K3TaO8 (I-42m) | PBEsol | formation energy -1.5 eV atom⁻¹
orthorhombic Fe-Co-In compound Fe3Co4In (Pmmm) | r2SCAN | magnetization M 1.9 μB/atom
YVSi2 (Pmc21), (010) surface, 10.8 Å film | PBE | work function Φ 3.2 eV
NbVO5 (Cc), neutral Cu interstitial, 28-atom cell | PBEsol | max. displacement of host atoms 0.214 Å
orthorhombic Ag2O3 (silver(III) oxide) (Fdd2) | r2SCAN | mean atomic volume 13 A^3/atom [measured: volume = 12.36 Å³/atom (diffraction)]
orthorhombic WMoS3Te (Imm2), neutral point defect W_Mo (site 2 of 2), 24-atom cell, from the pure elements | LDA (remark: doubtful: it includes the strain energy of another functional's geometry) | defect formation energy 0.2 eV
Pt2GeSi (Pmn21) | PET-OMAD-S (machine-learned potential) | mean atomic volume 15 A^3/atom
tetragonal Sn3PbSeS3 (P4/mmm) | LDA (remark: doubtful) | Hill shear modulus 35.50 GPa | isotropic Young's modulus in the Voigt–Reuss–Hill (VRH) scheme 90.11 GPa | isotropic Poisson ratio (VRH) 0.269 | longitudinal sound velocity vl (polycrystalline) 4.201 km/s | polycrystalline transverse sound velocity 2.361 km/s | Debye temperature from elastic constants 270.9 K